* Fe2O3 (space group R-3c), F substituting for O, 16.7% F: HSE06 (remark: doubtful: the cells may be in different spin or electronic states, so their differences needn't come from the stated change) net spin moment of the cell 19 μB
* hP12-tungsten diboride (space group #194), Bi_W center, 1 in 16: vdW-DF3-opt2 (remark: doubtful: it includes the strain energy of another functional's geometry) substitution energy 7.3 eV
* Nb2TaO6(100) slab (space group #136), 9.8 Å film: r²SCAN calculated smallest direct gap 0.606 eV
* Hg4S2SeTe (space group #25): HSE06 calculated gap between filled and empty levels 0.000 eV
* Pt4HfS4Se6 (space group #12), V_S⁰ center (next to 2 Hf and 1 Pt), 30-atom cell, from the pure elements: r²SCAN+D3(BJ)-ATM+SOC (remark: doubtful: it includes the strain energy of another functional's geometry) formation energy 2.5 eV
* Sb2Se2Te (space group R-3m): r²SCAN+D3(BJ) calculated widest gap near the Fermi level 0.587 eV, calculated gap between filled and empty levels 0.587 eV
* Hf2PbBaO6 (space group #38), Nb_Hf center, 1 in 6: r²SCAN calculated widest gap near the Fermi level 3.542 eV, calculated gap between filled and empty levels 0.000 eV
* Fe2SrOS2 (space group #59): r²SCAN (remark: not the ground state) density of states within about 0.4 eV of the Fermi level 0.290 states/eV per atom, spin polarisation near the Fermi level -99.36 %, largest spin moment on one atom 3.317 μB [experiment: ordered moment = 3.3 μB (for Fe, 10 K, neutron powder diffraction)]
* Ga8Cu4Y (space group #12): PBEsol density of states within about 0.4 eV of the Fermi level 0.286 states/eV per atom
* NiHfSi2(100) slab (space group #129), 14.6 Å film: LDA (remark: doubtful: it includes the strain energy of another functional's geometry) surface energy 2.3 J/m2
* K2CdSnS4 (space group I-42m), (100) surface, 15.4 Å film: SCAN electron affinity 3.6 eV
* Cu2CdGeS3Te (space group Cm), (010) surface, 11.9 Å film: PBEsol calculated smallest direct gap 0.867 eV
* Ge3Te4 (space group R-3m), sheet, 2 layers: rVV10 (remark: doubtful) cleavage energy 0.5 J/m2
* BaPb5HfO8 (space group Immm): SevenNet-0 (machine-learned potential) elastic Debye temperature 243.0 K
* InCu5Au6 (space group #10): HSE06 (remark: doubtful: it includes the strain energy of another functional's geometry) formation energy -0.1 eV/atom
* GaIr3La2 (space group #166), Pd_Ir center, 1 in 12: r²SCAN lattice constant a 5.710 Å, lattice constant c 12.26 Å, mean distance from the doped site to its 12 nearest neighbours 3.001 Å, change in volume per atom 0.354 %